First-principles data

rhombohedral ScBi3S6(10-10) surface (space group R-3, rhombohedral) by r2SCAN+rVV10 => γ_surf 0.48 J/m^2
cubic GaIn3O6 (space group Ia-3, cubic), zinc interstitial by a hydrogen-like model (on r2SCAN's band mass) (remark: a hydrogen-like estimate) => donor level below the CBM 0.02 eV, deepest defect level measured from the nearest band edge 0.09 eV
orthorhombic Zn2IrBa (space group Cmcm, orthorhombic) by DFT-r2SCAN => rigidity modulus 20 GPa, Young's modulus 54 GPa
tetragonal In8MgCu7Te16(100) surface (space group I-4, tetragonal) by DFT-r2SCAN => γ_surf 0.31 J/m^2
CuAu4 (space group R-3m) by DFT-r2SCAN => magnetization M 0.00 Bohr magnetons per atom
orthorhombic In5Ge(111) surface (space group Cmmm, orthorhombic) by DFT-r2SCAN (remark: perhaps lowered by a distortion) => γ_surf 0.31 J/m^2
BaMg3O4 (space group Pm-3m) by DFT-r2SCAN => magnetization M 0.00 Bohr magnetons per atom
rhombohedral In4CdSb4Se (space group R3m, rhombohedral), phosphorus interstitial by a hydrogen-like model (on r2SCAN+rVV10's band mass) (remark: a hydrogen-like estimate) => acceptor level above the VBM 0.03 eV, deepest defect level measured from the nearest band edge 0.03 eV
hexagonal Cu2Pt3Ba (space group P6/mmm, hexagonal) by DFT-r2SCAN => mass density 13.04 g cm⁻³, energy relative to competing phases -38 meV atom⁻¹, cohesive energy 5.04 eV atom⁻¹, total density of states (TDOS) at E_F 0.40 per eV per atom
BiAs2S4 (space group P1) by DD-r2SCANH with spin-orbit coupling => calculated band gap 1.47 eV
tetragonal Nb4TiC4(001) surface (space group I4/m, tetragonal) by DFT-r2SCAN => E_ads of CO (r2SCAN) -2.903 eV
orthorhombic VKO3 (space group Pbcm, orthorhombic) by DFT-r2SCAN => volume per atom 15.7 Å³ per atom [experiment: volume = 15.87 Å³/atom (diffraction)]